Simulation summary

Q: What does r2SCAN+D4 give for alpha-LiAlO2 (R-3m) (+2% biaxial strain in the (0001) plane)?
A: The average volume per atom is 8.2 Å³/atom.
Measurements on unstrained LiAlO2 (P41212) find a volume of 10.52 Å³/atom (diffraction).